Q: What does optB88-vdW give for LaYPt2 in Amm2?
A: The volume is 24.1 Å³ per atom.

Q: What does PET-OMAD-S+D3(BJ) (machine-learned potential) give for LiLaNI in R3m?
A: The volume is 22.3 Å³ per atom.

Task: estimate the SevenNet-l3i5 (machine-learned potential) result for Pt₂NiAl₃ in R3m (under biaxial strain of -0.5% in the (112̄0) plane).
Answer: volume 17.0 Å³ per atom

Task: estimate the DFT-r2SCAN result for RbNa₂SbO₄ in I4̄2m.
Answer: volume 17.0 Å³ per atom

Task: estimate the DFT-PBEsol result for ZrTi₂AgN in P4/mmm (uniaxially strained by +2% along [110]).
Answer: volume 15.1 Å³ per atom

Task: estimate the DFT-r2SCAN result for GaAl₃PAs₃ in Cm.
Answer: volume 22.2 Å³ per atom

Q: What does DFT-PBEsol give for NiAg₂Zn₃ in P4/mmm?
A: The volume is 13.9 Å³ per atom.

Q: What does rVV10 give for BaSeSO₆ in R3 (under biaxial strain of +1.6% in the (0001) plane)?
A: The volume is 22.9 Å³ per atom.

Q: What does rigid-ion Morse (force field) give for Ruddlesden-Popper Sr₂TiO₄ in I4/mmm?
A: The volume is 13.8 Å³ per atom.
In the lab, it shows a volume of 13.58 Å³/atom (diffraction).

Task: estimate the r2SCAN+SOC result for NaCdIrH₆ in F4̄3m (7.5 GPa).
Answer: volume 8.4 Å³ per atom

Q: What does MS2 give for NaBeBi in P6₃/mmc?
A: The volume is 24.4 Å³ per atom.

Task: estimate the SevenNet-0 (machine-learned potential) result for BaSrCdTeO₆ in Cm.
Answer: volume 14.8 Å³ per atom

Q: What does DFT (LDA) give for CsRbNaAlH6 in F-43m?
A: The volume is 13.8 Å³ per atom.

Task: estimate the PET-OMAD-S (machine-learned potential) result for clausthalite (PbSe).
Answer: volume 28.4 Å³ per atom
Experiment gives it a volume of 28.67 Å³/atom (298 K, diffraction).

Task: estimate the r2SCAN+D4 result for Hg3ZnSe4 in R3m.
Answer: volume 27.4 Å³ per atom

Task: estimate the DFT-r2SCAN result for NiFe in Cmmm.
Answer: volume 11.2 Å³ per atom
In experiments on NiFe (P4/mmm), the volume is 11.49 Å³/atom (diffraction).

Q: What does DFT (LDA) give for InAl₄P₄Sb in R3m?
A: The volume is 22.5 Å³ per atom.

Q: What does DFT-r2SCAN give for Pd2Co3 in I4/mmm?
A: The volume is 12.6 Å³ per atom.

Task: estimate the DFT-PBEsol result for BaMgNF in P4/nmm.
Answer: volume 16.6 Å³ per atom

Task: estimate the optB88-vdW result for Mg₃Sr in Fm3̄m.
Answer: volume 28.0 Å³ per atom

Q: What does optB88-vdW give for K2PdO2 in Immm?
A: The volume is 16.3 Å³ per atom.

Q: What does DFT-PBEsol give for Nb₂Ni in Fmmm?
A: The volume is 15.1 Å³ per atom.

Q: What does DFT-PBEsol give for MgHfGa₂ in P4/mmm?
A: The volume is 17.2 Å³ per atom.

Task: estimate the r2SCAN+D3(BJ) result for MoAu₅ in P2/m.
Answer: volume 17.3 Å³ per atom

Task: estimate the TM result for RuZn6 in Fm-3m.
Answer: volume 14.7 Å³ per atom

Task: estimate the DFT-PBEsol result for Hf3Ti2In in Cmmm.
Answer: volume 19.7 Å³ per atom

Task: estimate the PET-OMat-S (machine-learned potential) result for layered LiCoO₂.
Answer: volume 8.1 Å³ per atom
In the lab, it shows a volume of 8.04 Å³/atom (298 K, diffraction).

Q: What does PET-OMat-S (machine-learned potential) give for Rb3TlCl4 in I4/mmm (+3% biaxial strain in the (100) plane)?
A: The volume is 38.6 Å³ per atom.

Q: What does vdW-DF3-opt1 give for ZrPtZn2 in F-43m?
A: The volume is 15.9 Å³ per atom.

Task: estimate the DFT-r2SCAN result for Sc₂RuPt in P4/mmm.
Answer: volume 17.0 Å³ per atom

Task: estimate the DFT (LDA) result for SiBr₄ in I4̄2m (2 GPa).
Answer: volume 26.5 Å³ per atom
Measurements on SiBr4 (P21/c) at ambient pressure find a volume of 33.91 Å³/atom (147 K, diffraction).

Task: estimate the DFT-r2SCAN result for PbGeSiN₄ in Imma.
Answer: volume 11.0 Å³ per atom